Calculated properties

greenockite (cadmium sulphide), ε_biax = -2.4% in the (0001) plane by Stillinger-Weber (force field) → cell volume per atom 23.9 Å^3/atom [experimental value: unstrained CdS (P63mc): volume 25.12 Å³/atom (diffraction)]